Computed values

LAK gives Mg₂Sc₂Co [I4/mmm] (at 2 GPa) an average volume per atom of 20.1 Å³ per atom. HSE06 hybrid DFT predicts that Mo₃Co₃Ru₂ [Pmm2] (remark: doubtful) has an average volume per atom of 13.9 Å³ per atom. HSE06 hybrid DFT predicts that V₆AlSn [Pm3̄] has an average volume per atom of 14.1 Å³ per atom. r2SCAN meta-GGA predicts that LiAgIn2Se4 [I-4] has an average volume per atom of 27.2 Å³ per atom. MACE-MPA-0 (machine-learned potential) gives CaInSb [P63/mmc] (at 2 GPa) an average volume per atom of 27.7 Å³ per atom. HSE06+D3 predicts that C₁₀H₆Cl₂N₂S₂ [P1̄] has an average volume per atom of 13.0 Å³ per atom. In experiments on it, the volume is 12.72 Å³/atom (153 K, diffraction). DFT-LDA gives LiNi₂ [Fd3̄m] an average volume per atom of 11.4 Å³ per atom. SevenNet-l3i5 (machine-learned potential) predicts that CoCu₇ [P6̄m2] has an average volume per atom of 11.8 Å³ per atom.